First-principles data

Within MACE-MPA-0 (machine-learned potential), NiAuAgIn (space group No. 216) is found to have a cell volume per atom of 16.9 Å3/atom.
Mg$_{6}$NiGa$_{2}$ (space group No. 189) was studied in MS2 (remark: doubtful), where its DOS within ~0.2 eV of E$_{F}$ equals 0.366 states/eV per atom.
Pt$_{4}$Ag$_{3}$Sn (space group No. 139) was studied in r²SCAN, where its DOS within ~0.2 eV of E$_{F}$ equals 0.325 states/eV per atom.
Within WC, ordered Sc$_{0.25}$Ga$_{0.5}$Al$_{0.25}$N (space group No. 25) is found to have an E$_{form}$ of -0.99 eV/atom.
strontium nickelate (space group No. 186) (-2.25% biaxial strain in the (11-20) plane) was studied in HSE06, where its out-of-plane strain ε$_{⊥}$ for the (11$\bar{2}$0) orientation equals 0.946 %.
Sr$_{2}$BiI (space group No. 123) (on the lattice of Ca2BiI) was studied in r²SCAN, where its calculated band gap E$_{g}$ equals 0.00 eV.
hexagonal Ni₃HoB₂ (space group P6/mmm) was studied in HSE06 (remark: not the ground state), where its degree of spin polarisation around E$_{F}$ equals 41.18 % and its highest spin moment of any atom equals 4.024 μ_B.
Within MS-B86bl, AgZnTaO$_{4}$ (space group No. 82) is found to have an E$_{form}$ of -1.61 eV/atom.
Within r²SCAN, AgGe$_{2}$Te$_{3}$ (space group No. 15) (-2% biaxial strain in the (010) plane) is found to have a DOS within ~0.4 eV of E$_{F}$ of 0.410 states/eV per atom, an elastic strain energy of 6.741 meV atom⁻¹ and an average of the two in-plane principal stresses (tension taken as positive) of -2.035 GPa.
Within vdW-DF, C$_{8}$H$_{18}$N$_{2}$O$_{4}$ (space group No. 12) (at 1 GPa) is found to have a cell volume per atom of 8.2 Å3/atom. When C8H18N2O4 (C2/m) at ambient pressure is measured, the volume is 8.38 Å³/atom (298 K, diffraction).
Within r2SCAN+D3(BJ), ordered SnZrS$_{3.5}$Se$_{0.5}$ (space group No. 156) is found to have a calculated band gap E$_{g}$ of 0.79 eV.
Within r²SCAN, cubic perovskite BaFeO$_{3}$ (-1.2% uniaxial strain along [001]) is found to have a net magnetization of 0.80 μB/atom. When unstrained BaFeO3 (cubic perovskite, Pm-3m) is measured, the saturation moment per atom is 0.7 μB (powder, in a saturating field, magnetisation).
Within PBEsol, sodium monouranate (space group No. 65) is found to have an E$_{form}$ of -2.58 eV/atom. When Na2UO4 (α, Pbam) is measured, the formation enthalpy is -1892.4 kJ/mol, or -2.8019 eV/atom (298.15 K, solution calorimetry).
Within LDA, WCr2PtC (space group P4/mmm) (+0.5% biaxial strain in the (001) plane) is found to have a calculated band gap E$_{g}$ of 0.00 eV.
Within r2SCAN+D3(BJ), C$_{5}$H$_{6}$O$_{2}$ (space group No. 14) (at 3 GPa) is found to have a maximum distance from C to its first-shell neighbors of 1.454 Å and a volume strain ε$_{V}$ of -13.43 %.
Within MGGAC, Sc$_{4}$Zr$_{2}$Al$_{2}$SiC (space group No. 139) (-3.6% uniaxial strain along [100], other dimensions held) is found to have a DOS within ~0.2 eV of E$_{F}$ of 0.425 states/eV per atom.
Within CHGNet 0.3.0 (machine-learned potential), AgZnNbO$_{4}$ (space group No. 82) is found to have a cell volume per atom of 17.3 Å3/atom.
Ta$_{5}$W$_{3}$ (space group No. 123) was studied in EAM (force field), where its cell volume per atom equals 17.1 Å3/atom.
Within PBEsol, CoAg5 (space group P4/mmm) is found to have a mass per unit volume of 10.59 g/cm^3, a ⟨d$_{NN}$⟩ of 2.734 Å, a length of lattice vector a of 2.787 Å, a lattice constant c of 12.08 Å and a mean bond length between the Ag site and its 12 nearest neighbours of 2.827 Å.
NbRe2S2Se4 (space group P3m1) was studied in rev-vdW-DF2, where its cell volume per atom equals 20.0 Å3/atom.
AgCuBi (space group No. 139) (on the lattice of AgCuSn) was studied in LDA, where its DOS within ~0.2 eV of E$_{F}$ equals 0.383 states/eV per atom.
MgY2GaO (space group P4/mmm) was studied in r²SCAN, where its DOS within ~0.2 eV of E$_{F}$ equals 0.605 states/eV per atom.
La$_{2}$Ga$_{2}$In$_{2}$O (space group No. 139) was studied in r²SCAN, where its cell volume per atom equals 24.7 Å3/atom.
Within PET-OMAD-S (machine-learned potential), Cu4AgAl (space group C2/m) is found to have an E$_{form}$ of -0.07 eV/atom.
Within r2SCAN+D3(BJ), RuI3 (space group P63/mcm) (+3% shear strain between [0001] and [1-100]) is found to have a ⟨d$_{NN}$⟩ of 2.684 Å, a minimum distance from Ru to its nearest neighbors of 2.683 Å and a maximum distance from Ru to its first-shell neighbors of 2.688 Å.
Within r²SCAN, Cd$_{3}$SeTe$_{2}$ (space group No. 164) is found to have a DOS within ~0.2 eV of E$_{F}$ of 0.299 states/eV per atom, an arithmetic mean of the Voigt and Reuss shear moduli of 25.63 GPa, a modulus of elasticity (Hill average) of 67.04 GPa, a Hill-averaged Poisson ratio of 0.308, a longitudinal wave speed c$_{L}$ in a polycrystal of 3.628 km s⁻¹ and a transverse elastic wave velocity in the polycrystal of 1.911 km s⁻¹.
MgCd$_{2}$Te$_{3}$ (space group No. 5) (+4.5% shear strain between [100] and [010]) was studied in TASK, where its electron band mass equals 0.14 m_e.
Within HSE06, BaTi$_{2}$AlO$_{6}$ (space group No. 8) (+1% uniaxial strain along [001]) is found to have a net magnetization of 0.10 μB/atom.
SrPdFeAs$_{2}$ (space group No. 22) (+2.4% uniaxial strain along [001]) was studied in PBEsol, where its cell volume per atom equals 19.4 Å3/atom.
Within PBEsol, CdCrRh$_{2}$ (space group No. 123) is found to have a cell volume per atom of 14.1 Å3/atom.
RhSeBr (space group No. 156) was studied in rev-vdW-DF2, where its arithmetic mean of the Voigt and Reuss shear moduli equals 18.29 GPa, its modulus of elasticity (Hill average) equals 46.86 GPa, its stiffness matrix element C11 equals 106.5 GPa, its stiffness matrix element C12 equals 33.29 GPa and its stiffness matrix element C13 equals 20.27 GPa.
Within r²SCAN, copper aluminum ditelluride (space group No. 84) is found to have an E$_{form}$ of -0.28 eV/atom.